{"compound": "TiPbCSe", "space_group": "P3m1, no. 156", "method": "LDA", "average volume per atom [Å^3/atom]": 20}
{"compound": "ZnSe2O5", "space_group": "Pbcn", "method": "RPBE", "remark": "doubtful: it includes the strain energy of another functional's geometry", "formation energy per atom [eV/atom]": -0.5, "experiment": "formation enthalpy -888.3 kJ/mol, or -1.151 eV/atom (298 K, approximate, derived from dissolution enthalpy, acid solution calorimetry)"}
{"compound": "WC-type MoP", "method": "PBE", "remark": "without LO-TO splitting", "highest Γ-point phonon frequency [cm^-1]": 400, "experiment": "highest zone-centre phonon 409 cm⁻¹ (single crystal, Raman at room temperature)"}
{"compound": "AlInS₃", "space_group": "P6₃/mmc, no. 194", "system": "uniaxial strain ε = +1% along [112̄0]", "method": "LDA", "average volume per atom [Å^3/atom]": 20}
{"compound": "Zn₂Cd₂S₃Se", "space_group": "P3m1, no. 156", "system": "ε_biax = +1.5% in the (0001) plane", "method": "PBEsol", "elastic strain energy [meV atom⁻¹]": 2.891, "average in-plane stress (tensile positive) [GPa]": 1.512}
{"compound": "wurtzite GaN", "space_group": "P63mc", "system": "+0.75% biaxial strain in the (0001) plane", "method": "GW (G₀W₀@PBE)", "calculated energy gap [eV]": 2.7, "experiment": "unstrained GaN (wurtzite, P63mc): band gap 3.4 eV (optical)"}
{"compound": "Pb₂NaTlI₆", "space_group": "P4/mmm, no. 123", "method": "PBE", "formation energy per atom [eV/atom]": -0.7}
{"compound": "ScLuTa2O8", "space_group": "Imm2", "method": "PBE", "ρ_calc [g/cm^3]": 7.823, "average distance from each atom to its closest neighbor [Å]": 2.004, "unit cell dimension a [Å]": 6.828, "unit cell dimension b [Å]": 6.870, "c [Å]": 6.424, "⟨d_NN⟩ (Lu site, 6-fold coordination) [Å]": 2.186}
{"compound": "Ti₃HfN₄", "space_group": "P4/mmm, no. 123", "system": "ε_biax = -0.5% in the (001) plane", "method": "PBE", "calculated energy gap [eV]": 0.0}
{"compound": "SnGe₇", "space_group": "Cm, no. 8", "system": "[010]–[100] shear strain: +6.75%", "method": "PW91", "DOS within ~0.2 eV of E_F [states/eV per atom]": 0.057}
{"compound": "HfZrCa₂O₆", "space_group": "P4/mmm, no. 123", "method": "PBE", "remark": "doubtful", "hole eff. mass (directional harmonic avg.) [mₑ]": 1.329}
{"compound": "AlZn", "space_group": "R3̄m, no. 166", "system": "ε_biax = +3% in the (0001) plane", "method": "PBE", "lowest q = 0 optical phonon frequency ν_opt (minus sign if imaginary) [cm^-1]": 126.0}
{"compound": "ZrCl4", "space_group": "P2/c", "method": "LDA", "remark": "doubtful", "electron effective mass [mₑ]": 3.68}
{"compound": "Ti₃ZrSi₄", "space_group": "Cc, no. 9", "system": "ε_biax = +0.75% in the (001) plane", "method": "PET-MAD-S 1.6 (machine-learned potential)", "average volume per atom [Å^3/atom]": 16}
{"compound": "Pd₃Pt₅Si₈", "space_group": "Pm, no. 6", "system": "uniaxial strain ε = -2% along [001]", "method": "PBEsol", "average volume per atom [Å^3/atom]": 15}
{"compound": "In₂GeSnO₇", "space_group": "Cm, no. 8", "method": "PBE0@PBE", "calculated direct band gap [eV]": 3.958}